Relaxed structures from a DFT study of Ni on Al's site in Al2O3 (R-3c)

They can include metastable forms and reference structures, such as a clean host or a free molecule. Learned potentials proposed many of the starting structures, and made any amorphous part.

A periodic cell (Al31NiO48, charge -1, net moment 2 μB), relaxed in DD-RSH-CAM:
80
Lattice="-4.7595 -8.2436 0 -9.5189 0 0 -4.7595 -2.7479 -8.6638" pbc="T T T"
Al -14.277 -8.245 -8.423
Al -9.509 -8.239 -8.422
Al -11.896 -4.132 -8.422
Al -7.144 -4.117 -8.422
O -13.383 -9.603 -7.582
O -8.512 -9.517 -7.624
O -11.163 -8.355 -7.581
O -15.899 -8.338 -7.581
O -13.546 -6.792 -7.582
O -8.783 -6.741 -7.584
O -10.962 -5.509 -7.584
O -6.217 -5.494 -7.581
O -13.5 -4.356 -7.623
O -8.803 -4.238 -7.584
O -11.17 -2.639 -7.582
O -6.535 -2.615 -7.623
Ni -4.756 -2.749 -6.77
Al -11.903 -6.877 -6.739
Al -7.127 -6.874 -6.739
Al -9.518 -2.74 -6.74
Al -16.681 -9.626 -6.266
Al -11.878 -9.637 -6.266
Al -14.27 -5.472 -6.267
Al -9.517 -5.497 -6.26
O -15.004 -9.735 -5.415
O -12.624 -8.133 -5.415
O -7.865 -8.125 -5.411
O -15.2 -6.871 -5.414
O -10.441 -6.868 -5.412
O -12.618 -5.617 -5.411
O -7.867 -5.615 -5.413
O -10.241 -4.013 -5.413
O -8.069 -2.753 -5.41
O -10.288 -9.691 -5.347
O -5.5 -4.071 -5.348
O -12.762 -2.733 -5.347
Al -14.276 -8.246 -4.582
Al -9.519 -8.241 -4.565
Al -11.891 -4.123 -4.566
Al -7.139 -4.128 -4.566
Al -11.898 -6.87 -4.096
Al -7.136 -6.874 -4.095
Al -9.515 -2.747 -4.095
Al -4.758 -2.748 -4.145
O -6.21 -8.245 -3.251
O -13.549 -6.985 -3.251
O -8.794 -6.978 -3.254
O -11.162 -5.379 -3.254
O -8.593 -4.13 -3.255
O -8.79 -1.258 -3.251
O -10.983 -8.229 -3.227
O -6.418 -5.398 -3.228
O -3.825 -4.119 -3.245
O -11.15 -2.86 -3.227
O -6.409 -2.871 -3.243
O -4.037 -1.256 -3.244
Al -9.516 -5.496 -2.404
Al -4.748 -5.492 -2.409
Al -7.136 -1.386 -2.409
Al -2.386 -1.37 -2.409
Al -14.277 -8.245 -1.92
Al -9.527 -8.248 -1.933
Al -11.894 -4.113 -1.933
Al -7.129 -4.131 -1.932
O -12.625 -8.365 -1.081
O -7.882 -8.36 -1.111
O -10.25 -6.757 -1.088
O -5.481 -6.757 -1.081
O -12.812 -5.483 -1.111
O -8.061 -5.504 -1.087
O -10.239 -4.235 -1.088
O -5.479 -4.24 -1.082
O -7.857 -2.653 -1.112
O -3.106 -2.632 -1.082
O -10.444 -1.373 -1.081
O -5.685 -1.379 -1.081
Al -11.902 -6.855 -0.238
Al -7.149 -6.885 -0.238
Al -9.499 -2.754 -0.237
Al -4.757 -2.75 -0.24

A periodic cell (Al31NiO48, charge -2, net moment 1 μB), relaxed in DD-RSH-CAM with forces of up to 0.12 eV/Å left:
80
Lattice="-4.7595 -8.2436 0 -9.5189 0 0 -4.7595 -2.7479 -8.6638" pbc="T T T"
Al -14.267 -8.228 -8.424
Al -9.501 -8.235 -8.418
Al -11.893 -4.122 -8.42
Al -7.152 -4.119 -8.422
O -13.409 -9.578 -7.583
O -8.432 -9.418 -7.635
O -11.16 -8.352 -7.585
O -15.859 -8.307 -7.589
O -13.533 -6.795 -7.589
O -8.775 -6.726 -7.586
O -10.96 -5.511 -7.587
O -6.215 -5.485 -7.583
O -13.469 -4.402 -7.644
O -8.817 -4.234 -7.587
O -11.163 -2.635 -7.581
O -6.664 -2.617 -7.633
Ni -4.765 -2.711 -7.026
Al -11.908 -6.877 -6.741
Al -7.109 -6.878 -6.741
Al -9.514 -2.721 -6.741
Al -16.717 -9.652 -6.258
Al -11.846 -9.656 -6.268
Al -9.511 -5.491 -6.265
Al -14.267 -5.409 -6.265
O -15.003 -9.729 -5.41
O -12.618 -8.134 -5.414
O -7.855 -8.113 -5.407
O -15.192 -6.861 -5.411
O -10.436 -6.86 -5.416
O -12.606 -5.614 -5.409
O -7.866 -5.609 -5.412
O -10.231 -4.012 -5.411
O -8.073 -2.748 -5.402
O -10.289 -9.665 -5.342
O -5.51 -4.116 -5.281
O -12.698 -2.721 -5.274
Al -14.273 -8.239 -4.589
Al -9.516 -8.241 -4.571
Al -11.879 -4.12 -4.557
Al -7.133 -4.125 -4.559
Al -4.746 -2.755 -4.254
Al -11.896 -6.867 -4.102
Al -7.132 -6.867 -4.099
Al -9.511 -2.74 -4.097
O -6.205 -8.239 -3.252
O -13.546 -6.979 -3.25
O -8.793 -6.968 -3.261
O -11.151 -5.378 -3.261
O -8.59 -4.128 -3.256
O -4.039 -1.247 -3.253
O -10.986 -8.219 -3.222
O -6.424 -5.41 -3.201
O -3.81 -4.116 -3.242
O -11.124 -2.856 -3.197
O -6.407 -2.866 -3.248
O -8.784 -1.251 -3.249
Al -9.512 -5.492 -2.404
Al -4.738 -5.479 -2.414
Al -7.129 -1.388 -2.414
Al -2.392 -1.363 -2.417
Al -14.271 -8.241 -1.91
Al -9.529 -8.247 -1.949
Al -11.89 -4.1 -1.939
Al -7.119 -4.129 -1.939
O -12.617 -8.353 -1.076
O -7.891 -8.353 -1.138
O -5.474 -6.757 -1.071
O -10.245 -6.75 -1.101
O -12.801 -5.47 -1.131
O -8.06 -5.498 -1.091
O -10.232 -4.228 -1.093
O -5.474 -4.234 -1.08
O -7.85 -2.653 -1.131
O -3.107 -2.624 -1.08
O -10.443 -1.365 -1.076
O -5.684 -1.374 -1.083
Al -7.165 -6.887 -0.235
Al -11.882 -6.825 -0.231
Al -9.486 -2.753 -0.234
Al -4.758 -2.744 -0.237

A periodic cell (Al31NiO48, charge -3), relaxed in DD-RSH-CAM with forces of up to 0.13 eV/Å left:
80
Lattice="-4.7595 -8.2436 0 -9.5189 0 0 -4.7595 -2.7479 -8.6638" pbc="T T T"
Al -14.236 -8.225 -8.415
Al -7.165 -4.163 -8.433
Al -11.899 -4.118 -8.396
Al -9.54 -8.353 -8.341
Ni -9.676 -10.549 -7.571
O -13.405 -9.6 -7.595
O -8.278 -9.444 -7.589
O -15.812 -8.292 -7.591
O -11.263 -8.288 -7.587
O -13.544 -6.789 -7.588
O -8.79 -6.776 -7.568
O -10.962 -5.51 -7.569
O -6.221 -5.495 -7.581
O -13.469 -4.407 -7.633
O -8.811 -4.27 -7.579
O -11.108 -2.663 -7.569
O -6.688 -2.678 -7.621
Al -11.947 -6.851 -6.722
Al -7.098 -6.898 -6.74
Al -9.479 -2.735 -6.736
Al -11.778 -9.652 -6.263
Al -9.513 -5.508 -6.258
Al -14.277 -5.342 -6.271
Al -16.682 -9.697 -6.211
O -14.988 -9.736 -5.397
O -12.621 -8.123 -5.398
O -7.841 -8.125 -5.396
O -10.439 -6.857 -5.392
O -15.19 -6.85 -5.405
O -12.618 -5.603 -5.4
O -7.87 -5.614 -5.414
O -10.225 -4.019 -5.397
O -8.062 -2.747 -5.401
O -5.521 -4.076 -5.295
O -12.705 -2.738 -5.269
O -10.326 -9.626 -5.229
Al -14.266 -8.231 -4.567
Al -7.128 -4.127 -4.555
Al -9.506 -8.228 -4.541
Al -11.88 -4.122 -4.541
Al -4.754 -2.739 -4.294
Al -11.9 -6.872 -4.089
Al -7.121 -6.867 -4.104
Al -9.504 -2.737 -4.089
O -6.207 -8.256 -3.272
O -13.542 -6.98 -3.252
O -8.782 -6.967 -3.257
O -8.6 -4.125 -3.255
O -10.979 -8.2 -3.183
O -11.151 -5.385 -3.247
O -6.438 -5.381 -3.239
O -3.814 -4.125 -3.234
O -11.129 -2.868 -3.198
O -6.416 -2.869 -3.235
O -8.777 -1.254 -3.241
O -4.026 -1.247 -3.236
Al -9.507 -5.492 -2.397
Al -4.756 -5.477 -2.408
Al -7.124 -1.39 -2.404
Al -2.382 -1.368 -2.423
Al -9.523 -8.266 -1.935
Al -14.271 -8.232 -1.86
Al -11.902 -4.124 -1.926
Al -7.119 -4.124 -1.94
O -5.565 -6.713 -1.236
O -12.59 -8.357 -1.085
O -7.89 -8.369 -1.133
O -10.223 -6.755 -1.098
O -12.805 -5.501 -1.113
O -8.064 -5.499 -1.098
O -10.233 -4.229 -1.096
O -5.487 -4.24 -1.08
O -7.852 -2.655 -1.125
O -3.114 -2.649 -1.07
O -10.453 -1.391 -1.097
O -5.674 -1.393 -1.071
Al -7.156 -6.898 -0.232
Al -11.828 -6.829 -0.226
Al -9.477 -2.754 -0.219
Al -4.772 -2.791 -0.226

A periodic cell (Al31NiO48, charge -3), relaxed in DD-RSH-CAM with forces of up to 0.11 eV/Å left:
80
Lattice="-4.7595 -8.2436 0 -9.5189 0 0 -4.7595 -2.7479 -8.6638" pbc="T T T"
Al -14.226 -8.215 -8.416
Al -7.176 -4.163 -8.43
Al -11.892 -4.111 -8.397
Al -9.532 -8.357 -8.32
O -13.409 -9.592 -7.59
O -8.246 -9.429 -7.569
O -15.792 -8.272 -7.592
O -11.275 -8.287 -7.574
O -13.546 -6.761 -7.59
O -8.792 -6.774 -7.565
O -10.971 -5.51 -7.571
O -6.223 -5.489 -7.58
O -13.484 -4.369 -7.631
O -8.822 -4.276 -7.581
O -11.1 -2.666 -7.571
O -6.726 -2.689 -7.596
Ni -4.86 -2.438 -7.557
Al -7.097 -6.896 -6.74
Al -11.95 -6.848 -6.721
Al -9.476 -2.74 -6.74
Al -11.799 -9.645 -6.263
Al -9.516 -5.506 -6.259
Al -14.281 -5.346 -6.269
Al -16.667 -9.689 -6.202
O -14.987 -9.732 -5.395
O -12.628 -8.127 -5.393
O -7.837 -8.117 -5.391
O -10.439 -6.855 -5.392
O -15.187 -6.842 -5.405
O -12.616 -5.603 -5.405
O -7.871 -5.611 -5.414
O -10.228 -4.021 -5.394
O -8.072 -2.741 -5.394
O -10.311 -9.635 -5.268
O -5.523 -4.073 -5.301
O -12.705 -2.739 -5.276
Al -14.271 -8.226 -4.569
Al -9.504 -8.231 -4.551
Al -7.132 -4.122 -4.558
Al -11.883 -4.121 -4.542
Al -4.752 -2.741 -4.291
Al -11.895 -6.877 -4.089
Al -7.12 -6.863 -4.103
Al -9.506 -2.739 -4.089
O -6.209 -8.264 -3.279
O -13.537 -6.979 -3.255
O -8.781 -6.968 -3.258
O -8.6 -4.125 -3.252
O -10.976 -8.21 -3.192
O -11.154 -5.385 -3.25
O -6.44 -5.376 -3.243
O -3.817 -4.126 -3.235
O -11.129 -2.868 -3.2
O -6.414 -2.863 -3.238
O -8.781 -1.254 -3.233
O -4.029 -1.25 -3.243
Al -9.507 -5.494 -2.397
Al -4.759 -5.483 -2.402
Al -7.124 -1.389 -2.4
Al -2.385 -1.371 -2.421
Al -9.523 -8.264 -1.937
Al -14.269 -8.233 -1.879
Al -11.901 -4.122 -1.926
Al -7.118 -4.124 -1.939
O -5.582 -6.73 -1.265
O -12.582 -8.355 -1.082
O -7.891 -8.371 -1.133
O -10.221 -6.753 -1.101
O -12.804 -5.499 -1.116
O -8.066 -5.494 -1.097
O -10.23 -4.226 -1.099
O -5.488 -4.246 -1.076
O -7.854 -2.653 -1.119
O -3.119 -2.651 -1.067
O -10.458 -1.39 -1.098
O -5.673 -1.395 -1.075
Al -7.144 -6.899 -0.228
Al -11.823 -6.818 -0.222
Al -4.777 -2.793 -0.224
Al -9.486 -2.745 -0.224

A periodic cell (Al31NiO48, charge +1), relaxed in HSE06 with forces of up to 0.11 eV/Å left:
80
Lattice="-4.7595 -8.2436 0 -9.5189 0 0 -4.7595 -2.7479 -8.6638" pbc="T T T"
Al -14.275 -8.251 -8.426
Al -9.534 -8.248 -8.42
Al -11.884 -4.115 -8.421
Al -7.13 -4.146 -8.42
O -13.34 -9.633 -7.584
O -15.938 -8.365 -7.584
O -11.174 -8.368 -7.577
O -13.543 -6.751 -7.585
O -8.791 -6.769 -7.579
O -10.974 -5.497 -7.58
O -6.204 -5.507 -7.578
O -8.78 -4.242 -7.578
O -11.167 -2.633 -7.578
O -8.616 -9.636 -7.54
O -13.543 -4.215 -7.536
O -6.385 -2.658 -7.539
Al -11.885 -6.874 -6.738
Al -7.141 -6.87 -6.737
Al -9.517 -2.764 -6.738
Ni -4.755 -2.754 -6.629
Al -16.642 -9.608 -6.27
Al -11.916 -9.622 -6.269
Al -14.267 -5.524 -6.269
Al -9.515 -5.504 -6.257
O -10.241 -9.764 -5.418
O -15.007 -9.737 -5.418
O -12.623 -8.143 -5.417
O -7.857 -8.141 -5.413
O -15.194 -6.876 -5.416
O -10.434 -6.884 -5.414
O -12.627 -5.622 -5.412
O -7.86 -5.609 -5.415
O -10.251 -4.019 -5.416
O -5.46 -4 -5.418
O -12.844 -2.744 -5.417
O -8.061 -2.75 -5.412
Al -14.274 -8.252 -4.566
Al -9.487 -8.223 -4.559
Al -11.883 -4.168 -4.559
Al -7.173 -4.12 -4.559
Al -11.896 -6.89 -4.091
Al -7.124 -6.871 -4.091
Al -9.527 -2.748 -4.091
Al -4.756 -2.755 -4.013
O -10.961 -8.268 -3.267
O -6.398 -5.373 -3.267
O -11.186 -2.869 -3.266
O -6.211 -8.246 -3.246
O -13.543 -6.991 -3.244
O -8.776 -6.987 -3.244
O -11.17 -5.4 -3.244
O -8.598 -4.121 -3.245
O -3.833 -4.137 -3.243
O -6.413 -2.863 -3.241
O -8.79 -1.27 -3.245
O -4.019 -1.266 -3.242
Al -9.515 -5.503 -2.41
Al -4.758 -5.512 -2.401
Al -7.142 -1.373 -2.401
Al -2.365 -1.379 -2.402
Al -14.275 -8.252 -1.921
Al -9.505 -8.254 -1.913
Al -11.902 -4.138 -1.912
Al -7.138 -4.12 -1.913
O -12.623 -8.362 -1.079
O -7.851 -8.364 -1.064
O -10.236 -6.77 -1.085
O -5.485 -6.767 -1.08
O -12.824 -5.516 -1.063
O -8.059 -5.497 -1.084
O -10.249 -4.247 -1.085
O -5.486 -4.242 -1.082
O -7.871 -2.632 -1.065
O -3.104 -2.646 -1.083
O -10.437 -1.383 -1.078
O -5.677 -1.381 -1.081
Al -11.88 -6.889 -0.259
Al -7.131 -6.86 -0.259
Al -9.532 -2.762 -0.259
Al -4.755 -2.756 -0.236

A periodic cell (Al31NiO48, net moment 3 μB), relaxed in HSE06 with forces of up to 0.15 eV/Å left:
80
Lattice="-4.7595 -8.2436 0 -9.5189 0 0 -4.7595 -2.7479 -8.6638" pbc="T T T"
Al -14.276 -8.247 -8.427
Al -9.526 -8.232 -8.432
Al -11.881 -4.125 -8.432
Al -7.147 -4.141 -8.432
O -13.363 -9.616 -7.583
O -8.563 -9.563 -7.601
O -15.919 -8.352 -7.584
O -11.172 -8.358 -7.584
O -13.548 -6.77 -7.584
O -8.788 -6.753 -7.588
O -10.969 -5.503 -7.589
O -6.213 -5.501 -7.585
O -13.514 -4.292 -7.6
O -8.795 -4.238 -7.587
O -11.169 -2.634 -7.585
O -6.474 -2.641 -7.602
Ni -4.759 -2.75 -6.772
Al -11.895 -6.872 -6.744
Al -7.138 -6.872 -6.745
Al -9.519 -2.751 -6.744
Al -16.655 -9.617 -6.262
Al -11.901 -9.62 -6.262
Al -14.275 -5.503 -6.262
Al -9.517 -5.499 -6.261
O -15.005 -9.733 -5.418
O -10.273 -9.713 -5.383
O -12.627 -8.135 -5.419
O -7.863 -8.133 -5.419
O -15.2 -6.874 -5.419
O -10.44 -6.872 -5.418
O -12.625 -5.615 -5.418
O -7.867 -5.613 -5.418
O -10.245 -4.014 -5.419
O -5.49 -4.046 -5.383
O -12.792 -2.738 -5.385
O -8.064 -2.749 -5.418
Al -14.277 -8.246 -4.578
Al -9.511 -8.237 -4.574
Al -11.891 -4.135 -4.573
Al -7.149 -4.124 -4.573
Al -11.899 -6.874 -4.096
Al -7.135 -6.873 -4.095
Al -4.757 -2.75 -4.097
Al -9.518 -2.749 -4.095
O -6.213 -8.246 -3.252
O -13.548 -6.986 -3.252
O -8.787 -6.982 -3.253
O -11.168 -5.388 -3.254
O -8.597 -4.125 -3.253
O -3.834 -4.123 -3.251
O -6.408 -2.865 -3.251
O -8.791 -1.262 -3.252
O -4.031 -1.264 -3.251
O -10.974 -8.243 -3.249
O -6.412 -5.387 -3.249
O -11.165 -2.864 -3.248
Al -9.518 -5.499 -2.412
Al -4.756 -5.5 -2.415
Al -7.139 -1.378 -2.416
Al -2.378 -1.374 -2.414
Al -14.276 -8.246 -1.924
Al -9.517 -8.247 -1.93
Al -11.897 -4.125 -1.931
Al -7.138 -4.125 -1.93
O -12.624 -8.36 -1.084
O -7.868 -8.361 -1.094
O -10.245 -6.762 -1.091
O -5.488 -6.76 -1.085
O -12.821 -5.495 -1.093
O -8.061 -5.498 -1.09
O -10.246 -4.239 -1.09
O -5.485 -4.237 -1.09
O -7.863 -2.641 -1.095
O -3.108 -2.64 -1.09
O -10.441 -1.378 -1.085
O -5.681 -1.378 -1.09
Al -11.892 -6.867 -0.252
Al -7.144 -6.87 -0.251
Al -9.516 -2.758 -0.252
Al -4.758 -2.75 -0.246

A periodic cell (Al31NiO48, net moment 1 μB), relaxed in HSE06 with forces of up to 0.22 eV/Å left:
80
Lattice="-4.7595 -8.2436 0 -9.5189 0 0 -4.7595 -2.7479 -8.6638" pbc="T T T"
Al -14.28 -8.239 -8.432
Al -9.522 -8.248 -8.426
Al -11.89 -4.11 -8.428
Al -7.145 -4.122 -8.429
O -13.374 -9.612 -7.592
O -8.563 -9.583 -7.592
O -11.172 -8.356 -7.589
O -15.92 -8.348 -7.587
O -8.791 -6.754 -7.586
O -13.547 -6.744 -7.59
O -10.979 -5.495 -7.585
O -6.216 -5.493 -7.583
O -13.547 -4.228 -7.569
O -8.799 -4.237 -7.587
O -11.168 -2.635 -7.584
O -6.486 -2.629 -7.609
Al -11.896 -6.874 -6.747
Al -7.137 -6.871 -6.745
Al -9.52 -2.75 -6.744
Ni -4.755 -2.758 -6.687
Al -16.661 -9.624 -6.268
Al -11.909 -9.634 -6.297
Al -14.276 -5.496 -6.262
Al -9.516 -5.498 -6.264
O -10.237 -9.758 -5.447
O -15.005 -9.735 -5.42
O -12.621 -8.145 -5.426
O -7.862 -8.134 -5.42
O -15.195 -6.872 -5.42
O -10.436 -6.88 -5.424
O -12.622 -5.616 -5.418
O -7.864 -5.611 -5.419
O -10.241 -4.018 -5.415
O -5.482 -4.036 -5.384
O -8.061 -2.75 -5.418
O -12.78 -2.74 -5.362
Al -14.275 -8.25 -4.579
Al -9.498 -8.238 -4.579
Al -11.883 -4.14 -4.566
Al -7.153 -4.123 -4.569
Al -11.896 -6.881 -4.101
Al -7.131 -6.871 -4.097
Al -4.742 -2.767 -4.08
Al -9.52 -2.747 -4.096
O -10.97 -8.262 -3.274
O -6.213 -8.246 -3.255
O -13.544 -6.988 -3.255
O -8.786 -6.982 -3.259
O -11.165 -5.393 -3.256
O -6.409 -5.384 -3.252
O -8.594 -4.121 -3.252
O -6.406 -2.861 -3.251
O -8.789 -1.264 -3.252
O -4.032 -1.264 -3.259
O -3.828 -4.135 -3.244
O -11.161 -2.867 -3.242
Al -9.516 -5.499 -2.413
Al -4.755 -5.503 -2.408
Al -7.141 -1.379 -2.411
Al -2.378 -1.376 -2.414
Al -14.277 -8.246 -1.924
Al -9.52 -8.247 -1.936
Al -11.898 -4.126 -1.925
Al -7.138 -4.123 -1.924
O -12.622 -8.359 -1.089
O -7.875 -8.361 -1.105
O -10.251 -6.761 -1.097
O -5.486 -6.76 -1.091
O -12.82 -5.498 -1.091
O -8.063 -5.498 -1.09
O -10.247 -4.238 -1.089
O -5.487 -4.237 -1.087
O -7.873 -2.633 -1.081
O -3.11 -2.639 -1.087
O -10.444 -1.375 -1.087
O -5.683 -1.377 -1.091
Al -7.143 -6.879 -0.256
Al -9.531 -2.746 -0.252
Al -11.898 -6.868 -0.246
Al -4.761 -2.75 -0.244

A periodic cell (Al31NiO48, charge +1), relaxed in DD-RSH-CAM with forces of up to 0.12 eV/Å left:
80
Lattice="-4.7595 -8.2436 0 -9.5189 0 0 -4.7595 -2.7479 -8.6638" pbc="T T T"
Al -14.276 -8.251 -8.427
Al -9.532 -8.25 -8.422
Al -11.887 -4.115 -8.422
Al -7.128 -4.143 -8.421
O -13.338 -9.634 -7.584
O -15.94 -8.367 -7.584
O -11.174 -8.368 -7.577
O -8.791 -6.769 -7.578
O -13.544 -6.748 -7.586
O -10.973 -5.495 -7.58
O -6.203 -5.506 -7.578
O -8.779 -4.242 -7.578
O -11.168 -2.633 -7.578
O -8.625 -9.65 -7.534
O -13.552 -4.199 -7.531
O -6.367 -2.657 -7.533
Al -11.885 -6.873 -6.736
Al -7.141 -6.87 -6.735
Al -9.516 -2.764 -6.736
Ni -4.755 -2.755 -6.618
Al -16.641 -9.609 -6.273
Al -11.916 -9.622 -6.272
Al -14.267 -5.524 -6.272
Al -9.516 -5.504 -6.26
O -10.234 -9.773 -5.429
O -15.006 -9.738 -5.419
O -12.622 -8.142 -5.418
O -7.858 -8.141 -5.414
O -15.195 -6.875 -5.416
O -10.435 -6.884 -5.413
O -12.627 -5.622 -5.413
O -7.861 -5.611 -5.414
O -10.25 -4.019 -5.414
O -5.457 -3.991 -5.431
O -8.061 -2.751 -5.412
O -12.855 -2.747 -5.429
Al -14.273 -8.252 -4.564
Al -9.488 -8.225 -4.557
Al -11.884 -4.166 -4.558
Al -7.171 -4.121 -4.558
Al -11.896 -6.889 -4.092
Al -7.125 -6.872 -4.093
Al -9.527 -2.747 -4.093
Al -4.756 -2.754 -4.014
O -10.959 -8.266 -3.267
O -6.4 -5.372 -3.267
O -11.185 -2.87 -3.265
O -6.209 -8.247 -3.246
O -13.545 -6.991 -3.244
O -8.778 -6.988 -3.244
O -11.171 -5.397 -3.244
O -8.596 -4.121 -3.246
O -3.832 -4.135 -3.243
O -6.412 -2.865 -3.241
O -8.79 -1.267 -3.245
O -4.021 -1.266 -3.242
Al -9.515 -5.503 -2.408
Al -4.759 -5.511 -2.4
Al -7.141 -1.373 -2.4
Al -2.365 -1.379 -2.401
Al -14.275 -8.252 -1.923
Al -9.505 -8.254 -1.914
Al -11.902 -4.137 -1.913
Al -7.139 -4.121 -1.914
O -12.621 -8.363 -1.079
O -7.85 -8.366 -1.064
O -10.236 -6.769 -1.084
O -5.487 -6.766 -1.08
O -12.825 -5.517 -1.063
O -8.061 -5.498 -1.083
O -10.247 -4.248 -1.083
O -5.486 -4.244 -1.081
O -7.871 -2.631 -1.065
O -3.103 -2.645 -1.081
O -10.438 -1.385 -1.079
O -5.678 -1.381 -1.079
Al -11.881 -6.889 -0.255
Al -7.131 -6.862 -0.255
Al -9.531 -2.761 -0.255
Al -4.755 -2.757 -0.234

A periodic cell (Al31NiO48, net moment 1 μB), relaxed in DD-RSH-CAM with forces of up to 0.11 eV/Å left:
80
Lattice="-4.7595 -8.2436 0 -9.5189 0 0 -4.7595 -2.7479 -8.6638" pbc="T T T"
Al -9.529 -8.25 -8.427
Al -14.285 -8.24 -8.432
Al -11.894 -4.116 -8.431
Al -7.151 -4.12 -8.431
O -13.385 -9.605 -7.588
O -8.585 -9.61 -7.576
O -15.932 -8.356 -7.586
O -11.177 -8.356 -7.588
O -8.793 -6.76 -7.586
O -13.55 -6.748 -7.589
O -10.978 -5.497 -7.589
O -6.214 -5.494 -7.588
O -13.542 -4.233 -7.577
O -8.803 -4.241 -7.589
O -11.171 -2.637 -7.581
O -6.508 -2.625 -7.617
Al -11.894 -6.872 -6.744
Al -7.139 -6.872 -6.744
Al -9.52 -2.751 -6.741
Ni -4.757 -2.753 -6.688
Al -16.658 -9.632 -6.253
Al -11.909 -9.632 -6.299
Al -14.269 -5.499 -6.275
Al -9.517 -5.498 -6.267
O -10.236 -9.75 -5.444
O -14.998 -9.735 -5.416
O -12.622 -8.139 -5.428
O -7.86 -8.132 -5.42
O -15.195 -6.871 -5.424
O -10.436 -6.877 -5.422
O -12.622 -5.616 -5.417
O -7.861 -5.608 -5.422
O -10.237 -4.018 -5.413
O -5.471 -4.011 -5.422
O -8.062 -2.749 -5.419
O -12.762 -2.738 -5.337
Al -14.272 -8.247 -4.578
Al -9.501 -8.237 -4.577
Al -11.878 -4.138 -4.561
Al -7.147 -4.117 -4.572
Al -11.896 -6.877 -4.104
Al -7.131 -6.869 -4.102
Al -4.729 -2.758 -4.082
Al -9.519 -2.746 -4.095
O -10.969 -8.255 -3.27
O -6.211 -8.244 -3.257
O -13.544 -6.987 -3.254
O -8.788 -6.98 -3.261
O -11.165 -5.39 -3.254
O -6.404 -5.38 -3.262
O -8.589 -4.122 -3.253
O -6.401 -2.864 -3.258
O -8.786 -1.262 -3.253
O -4.033 -1.259 -3.254
O -3.828 -4.134 -3.239
O -11.155 -2.867 -3.229
Al -9.515 -5.5 -2.411
Al -4.755 -5.504 -2.405
Al -7.136 -1.379 -2.412
Al -2.377 -1.373 -2.41
Al -14.276 -8.247 -1.93
Al -9.522 -8.249 -1.938
Al -11.898 -4.126 -1.923
Al -7.137 -4.126 -1.929
O -12.622 -8.359 -1.089
O -7.88 -8.363 -1.109
O -10.251 -6.764 -1.096
O -5.488 -6.761 -1.091
O -12.822 -5.503 -1.081
O -8.064 -5.502 -1.092
O -10.246 -4.242 -1.083
O -5.488 -4.24 -1.087
O -7.87 -2.637 -1.089
O -3.11 -2.64 -1.085
O -10.444 -1.373 -1.086
O -5.687 -1.379 -1.09
Al -7.149 -6.886 -0.252
Al -9.527 -2.746 -0.252
Al -11.895 -6.875 -0.241
Al -4.762 -2.753 -0.243

A periodic cell (Al31NiO48, net moment 3 μB), relaxed in DD-RSH-CAM:
80
Lattice="-4.7595 -8.2436 0 -9.5189 0 0 -4.7595 -2.7479 -8.6638" pbc="T T T"
Al -14.276 -8.246 -8.425
Al -9.519 -8.234 -8.434
Al -11.886 -4.128 -8.434
Al -7.148 -4.135 -8.434
O -13.361 -9.617 -7.584
O -8.565 -9.574 -7.598
O -15.92 -8.353 -7.586
O -11.167 -8.362 -7.584
O -13.549 -6.767 -7.583
O -8.787 -6.752 -7.588
O -10.969 -5.503 -7.587
O -6.211 -5.495 -7.584
O -13.522 -4.286 -7.598
O -8.794 -4.238 -7.587
O -11.173 -2.635 -7.583
O -6.462 -2.635 -7.599
Ni -4.757 -2.752 -6.763
Al -11.895 -6.876 -6.743
Al -7.136 -6.871 -6.743
Al -9.52 -2.751 -6.742
Al -16.65 -9.613 -6.262
Al -11.907 -9.617 -6.262
Al -14.274 -5.508 -6.262
Al -9.516 -5.498 -6.264
O -15.002 -9.736 -5.418
O -10.266 -9.72 -5.397
O -12.628 -8.132 -5.417
O -7.866 -8.132 -5.419
O -15.202 -6.876 -5.417
O -10.442 -6.871 -5.42
O -12.621 -5.616 -5.418
O -7.866 -5.615 -5.419
O -10.245 -4.013 -5.42
O -5.49 -4.038 -5.397
O -8.065 -2.751 -5.419
O -12.799 -2.74 -5.396
Al -14.277 -8.247 -4.576
Al -9.518 -8.24 -4.573
Al -11.891 -4.131 -4.573
Al -7.143 -4.127 -4.573
Al -11.898 -6.874 -4.097
Al -7.136 -6.872 -4.097
Al -4.757 -2.751 -4.092
Al -9.517 -2.749 -4.096
O -6.213 -8.247 -3.253
O -13.549 -6.986 -3.253
O -8.791 -6.985 -3.257
O -11.169 -5.383 -3.256
O -8.592 -4.127 -3.257
O -3.832 -4.124 -3.252
O -6.409 -2.867 -3.252
O -8.79 -1.26 -3.253
O -4.033 -1.261 -3.251
O -10.975 -8.244 -3.248
O -6.412 -5.388 -3.247
O -11.164 -2.863 -3.247
Al -9.517 -5.5 -2.412
Al -4.756 -5.499 -2.411
Al -7.138 -1.381 -2.412
Al -2.379 -1.374 -2.411
Al -14.276 -8.246 -1.931
Al -9.521 -8.247 -1.932
Al -11.897 -4.121 -1.932
Al -7.137 -4.127 -1.931
O -12.627 -8.363 -1.083
O -7.87 -8.361 -1.095
O -10.245 -6.758 -1.089
O -5.485 -6.762 -1.083
O -12.818 -5.494 -1.095
O -8.063 -5.499 -1.088
O -10.243 -4.24 -1.089
O -5.485 -4.241 -1.086
O -7.864 -2.644 -1.094
O -3.109 -2.637 -1.087
O -10.442 -1.374 -1.084
O -5.683 -1.378 -1.087
Al -7.143 -6.873 -0.25
Al -11.893 -6.867 -0.249
Al -9.515 -2.756 -0.249
Al -4.759 -2.751 -0.244
